Computed values

At the HSE level, scheelite-type ZrGeO4 (-0.8% (100) biaxial strain) shows a theoretical lowest direct band-gap energy E_dir of 5.985 eV, a strain-induced change in total energy of 1.656 meV per atom and a mean in-plane normal stress in the tension-positive convention of -3.229 GPa.
Measurements on unstrained GeBi4Te7 (P-3m1) find a band gap of 0.21 eV (electrical resistivity). According to HSE, trigonal GeBi4Te7 (space group P-3m1) (-2.4% [11-20] uniaxial strain) has a theoretical lowest direct band-gap energy E_dir of 0.932 eV.
According to SCAN, tetragonal GaB2N2P (space group I-4m2) has a theoretical lowest direct band-gap energy E_dir of 1.194 eV.
At the M05-2X level, orthorhombic BAl3P3Sb (space group Amm2) shows a theoretical lowest direct band-gap energy E_dir of 3.592 eV.
In the lab, Mg2SiO4 (forsterite, Pnma) at ambient pressure shows a band gap of 7.8 eV. According to r2SCAN+D3(BJ)-ATM, tetragonal Mg2SiO4 (space group I-42d) (at a pressure of 1.5 GPa) has a theoretical lowest direct band-gap energy E_dir of 5.835 eV.
At the LDA level, Zn2Be3Te5 (space group I-4m2) shows a theoretical lowest direct band-gap energy E_dir of 1.714 eV.
According to evGW0@r2SCAN, rhombohedral ordered GaP0.8Sb0.2 (space group R3m) (at a pressure of 3 GPa) (remark: doubtful) has a theoretical lowest direct band-gap energy E_dir of 1.020 eV.
According to HISS, rhombohedral CsIF6 (space group R-3) (under biaxial strain of +2% in the (10-10) plane, other dimensions fixed) has a theoretical lowest direct band-gap energy E_dir of 5.818 eV.
At the rMGGAC level, CH4 (space group C2/c) (at 8 GPa) shows a theoretical lowest direct band-gap energy E_dir of 9.490 eV.
According to DD-RSH-CAM, rhombohedral Rb3Ag3Sb2 (space group R-3m) (keeping the Cs3Ag3Sb2 lattice) has a theoretical lowest direct band-gap energy E_dir of 2.119 eV.
In the lab, unstrained MgO (rock-salt, Fm-3m) shows a band gap of 7.8 eV (approximate). At the GGA-PBEsol level, periclase (MgO) (shear strain of +3% between the [001] and [110] directions) shows a theoretical lowest direct band-gap energy E_dir of 4.499 eV.
At the r²SCAN level, Al3GaS3Se3 (space group R3) shows a theoretical lowest direct band-gap energy E_dir of 1.631 eV.
At the N12-SX level, tetragonal Cs4TlCl5 (space group I4) shows a theoretical lowest direct band-gap energy E_dir of 5.281 eV.
According to HSE, orthorhombic NaAlH2 (space group Cmcm) has a theoretical lowest direct band-gap energy E_dir of 1.356 eV.
When unstrained HfO2 (monoclinic, P21/c) is measured, the smallest direct gap is 5.61 eV (powder, 300 K, diffuse reflectance). According to GGA-PBEsol, anatase HfO2 (-2% [001] uniaxial strain) has a theoretical lowest direct band-gap energy E_dir of 4.556 eV.
At the HSEsol level, trigonal RaMgPH (space group P3m1) shows a theoretical lowest direct band-gap energy E_dir of 3.026 eV.
At the GW (G0W0 from r2SCAN) level, CsBr2 (space group C2/m) shows a theoretical lowest direct band-gap energy E_dir of 4.044 eV.
Experimentally, unstrained SrAl2O4 (P21) has a band gap of 6.5 eV. At the DD-r2SCANH level, monoclinic SrAl2O4 (space group C2) (-1.5% (010) biaxial strain) shows a theoretical lowest direct band-gap energy E_dir of 8.182 eV.
According to HISS, monoclinic Li2LaScTe4 (space group P2/m) has a theoretical lowest direct band-gap energy E_dir of 1.792 eV.
According to N12-SX, tetragonal Mg3BN3 (space group P4/mmm) has a theoretical lowest direct band-gap energy E_dir of 1.655 eV.
At the HSE level, tetragonal AgGa3As2S2 (space group P-4m2) (keeping the AgGa3As2Se2 lattice) shows a theoretical lowest direct band-gap energy E_dir of 0.921 eV.
According to HSE06+D3(BJ), Hf2Zr2S3Se5 (space group P3m1) (+3% biaxial strain in the (0001) plane) has a theoretical lowest direct band-gap energy E_dir of 1.607 eV, a strain-induced change in total energy of 19.38 meV per atom and a mean in-plane normal stress in the tension-positive convention of 4.326 GPa.
In experiments on unstrained HgTe (F-43m), the band gap is 0.0 eV (300 K). According to GGA-PBEsol, trigonal HgTe (space group P3221) (-2% (11-20) biaxial strain) has a theoretical lowest direct band-gap energy E_dir of 0.501 eV.
According to RS-DDH, monoclinic ordered Sc0.5Ga0.5N (space group P2/m) (+2.4% (100) biaxial strain) has a theoretical lowest direct band-gap energy E_dir of 2.138 eV.